formula & space group & system & theory & result & measured \\
\hline
zinc-blende CdTe & F-43m & at 2 GPa & r²SCAN+D4 & calculated band gap 1.34 eV & CdTe (zinc blende, F-43m) at ambient pressure: band gap = 1.5 eV \\
YGaN2 & P3m1 & - & LDA & lowest zone-centre optic mode frequency (negative when imaginary) 120.6 cm-1 & - \\
PbBe2P2 & P-3m1 & - & PET-MAD-S 1.6 (machine-learned potential) & G_VRH 38.17 GPa; Young's modulus E in the Hill approximation 97.29 GPa; single-crystal elastic constant C11 142.5 GPa; single-crystal elastic constant C12 37.48 GPa; single-crystal elastic constant C13 38.20 GPa; single-crystal elastic constant C33 134.6 GPa & - \\
SrMg2As2 & P-3m1 & - & r²SCAN0 & calculated direct gap Eg,dir 3.451 eV & - \\
HfTiN2 & P-6m2 & - & PBEsol & ΔEf -1.80 eV per atom & - \\
gamma-titanium aluminide & - & external pressure of 10 GPa & r2SCAN & room-temperature resistivity 14.7 μΩ·cm & TiAl (phase not stated) at ambient pressure: resistivity = 48.5 μΩ cm (fused sample) \\
fluorite-type CoSi2 & Fm-3m & - & MACE-MPA-0 (machine-learned potential) & lowest zone-centre optic mode frequency (negative when imaginary) 314.4 cm-1 & - \\
CsCl-type MgY & - & - & PBEsol & volume per atom 26.6 Å^3/atom & volume = 27.37 Å³/atom (diffraction) \\